## 4H-SiC (P63mc), +0.8% biaxial strain in the (0001) plane
GGA-PBE results
frequency of the lowest Γ-point optical mode (negative values denote imaginary frequencies): 190.9 cm-1
average ε∞: 7.162
observed: unstrained SiC (4H, P63mc): electronic permittivity = 6.78 (along c)

## B2 TaMo, +5.4% [001]/[110] shear strain
GGA-PBEsol results
frequency of the lowest Γ-point optical mode (negative values denote imaginary frequencies): 223.4 cm-1

## GaB2AsSb2 (No. 156)
PET-OMat-S (machine-learned potential) results
frequency of the lowest Γ-point optical mode (negative values denote imaginary frequencies): 55.25 cm-1

## wurtzite HgTe, (11-20) biaxial strain, ε∥ = +2.4%, ε⊥ = 0
SevenNet-l3i5 (machine-learned potential) results
frequency of the lowest Γ-point optical mode (negative values denote imaginary frequencies): 23.77 cm-1

## CuGaS2 (No. 123)
r²SCAN results
frequency of the lowest Γ-point optical mode (negative values denote imaginary frequencies): 37.64 cm-1

## Al3As2Sb (Imm2), +2% biaxial strain in the (001) plane, other dimensions held
GGA-PBEsol results
frequency of the lowest Γ-point optical mode (negative values denote imaginary frequencies): 75.65 cm-1

## CuAu-ordered In0.5Ga0.5Sb (No. 115), -1% strain applied along the [110] axis
PET-OMat-S (machine-learned potential) results
frequency of the lowest Γ-point optical mode (negative values denote imaginary frequencies): 40.59 cm-1

## ordered Al0.5Ga0.5N (No. 156), -1.5% strain applied along the [1-100] axis
GGA-PBE results
frequency of the lowest Γ-point optical mode (negative values denote imaginary frequencies): 179.5 cm-1
average ε∞: 5.169
static refractive index n(0) averaged over directions: 2.274
observed: Al0.5Ga0.5N (alloy, P63mc): electronic permittivity = 4.4 (film, in the basal plane, infrared ellipsometry)

## PbZnTe2 (No. 115)
MACE-MPA-0 (machine-learned potential) results
frequency of the lowest Γ-point optical mode (negative values denote imaginary frequencies): 27.25 cm-1

## beta-CuCl, ε_biax = -0.5% in the (0001) plane
PW91 results
frequency of the lowest Γ-point optical mode (negative values denote imaginary frequencies): 41.78 cm-1

## ordered W0.75Mo0.25S2 (No. 187), -1.2% strain applied along the [0001] axis
PBE+D3(BJ) results
frequency of the lowest Γ-point optical mode (negative values denote imaginary frequencies): 22.39 cm-1
average ε∞: 12.21

## hexagonal close-packed Al, (0001) biaxial strain, ε∥ = +1%, ε⊥ = 0
r²SCAN results
frequency of the lowest Γ-point optical mode (negative values denote imaginary frequencies): 157.5 cm-1

## half-Heusler LuNiSb (No. 216)
r²SCAN results
frequency of the lowest Γ-point optical mode (negative values denote imaginary frequencies): 161.7 cm-1

## Cu6InSn (No. 123)
MACE-MPA-0 (machine-learned potential) results
frequency of the lowest Γ-point optical mode (negative values denote imaginary frequencies): 81.94 cm-1

## Ti2SnSiO8 (No. 47)
SevenNet-0 (machine-learned potential) results
frequency of the lowest Γ-point optical mode (negative values denote imaginary frequencies): -157.4 cm-1

## SnCoPF (P4/mmm)
CHGNet 0.3.0 (machine-learned potential) results
frequency of the lowest Γ-point optical mode (negative values denote imaginary frequencies): -252.0 cm-1

## SiGeO4 (Pnc2)
GGA-PBE results
frequency of the lowest Γ-point optical mode (negative values denote imaginary frequencies): 225.4 cm-1
average ε∞: 4.033
static refractive index n(0) averaged over directions: 2.008

## TiSi (No. 129)
GGA-PBEsol results
frequency of the lowest Γ-point optical mode (negative values denote imaginary frequencies): -92.89 cm-1

## ordered Cd0.5Zn0.5Te (No. 156), ε_biax = -2.4% in the (0001) plane
PET-OMat-S (machine-learned potential) results
frequency of the lowest Γ-point optical mode (negative values denote imaginary frequencies): 35.99 cm-1

## TaNb2VC2 (Cm)
MACE-MPA-0 (machine-learned potential) results
frequency of the lowest Γ-point optical mode (negative values denote imaginary frequencies): 119.7 cm-1

## HfNb2C2Si (No. 156)
MACE-MPA-0 (machine-learned potential) results
frequency of the lowest Γ-point optical mode (negative values denote imaginary frequencies): 91.59 cm-1

## B1 TaC, ε_biax = -3% in the (001) plane
LDA results
frequency of the lowest Γ-point optical mode (negative values denote imaginary frequencies): 522.5 cm-1

## GeC (P63/mmc), at 1.5 GPa
MACE-MPA-0+D3(BJ) (machine-learned potential) results
frequency of the lowest Γ-point optical mode (negative values denote imaginary frequencies): -84.75 cm-1

## Cu4NH (No. 215), ε_biax = +2.4% in the (001) plane
PBE+D3 results
frequency of the lowest Γ-point optical mode (negative values denote imaginary frequencies): 38.99 cm-1

## Mg2CuZnO4 (No. 160)
SevenNet-l3i5 (machine-learned potential) results
frequency of the lowest Γ-point optical mode (negative values denote imaginary frequencies): -125.2 cm-1

## MgGe3O7 (C2)
rigid-ion Morse (force field) results
frequency of the lowest Γ-point optical mode (negative values denote imaginary frequencies): -40.14 cm-1

## ordered InP0.5As0.5 (No. 115), under 1 GPa pressure
PET-OMAD-S (machine-learned potential) results
frequency of the lowest Γ-point optical mode (negative values denote imaginary frequencies): 55.83 cm-1

## wurtzite InN (P63mc), -0.5% uniaxial strain along [0001]
PET-MAD-S 1.6 (machine-learned potential) results
frequency of the lowest Γ-point optical mode (negative values denote imaginary frequencies): 87.68 cm-1

## MgGeO3 (No. 99)
MACE-MPA-0+D3(BJ) (machine-learned potential) results
frequency of the lowest Γ-point optical mode (negative values denote imaginary frequencies): -73.40 cm-1

## W2MoSi6 (C222), -1.2% biaxial strain in the (010) plane
PET-OMat-S (machine-learned potential) results
frequency of the lowest Γ-point optical mode (negative values denote imaginary frequencies): 145.0 cm-1

## HfGe2SiO8 (No. 156)
MACE-MPA-0+D3(BJ) (machine-learned potential) results
frequency of the lowest Γ-point optical mode (negative values denote imaginary frequencies): -134.3 cm-1

## Ni8In3Bi (No. 187)
SevenNet-0 (machine-learned potential) results
frequency of the lowest Γ-point optical mode (negative values denote imaginary frequencies): -42.31 cm-1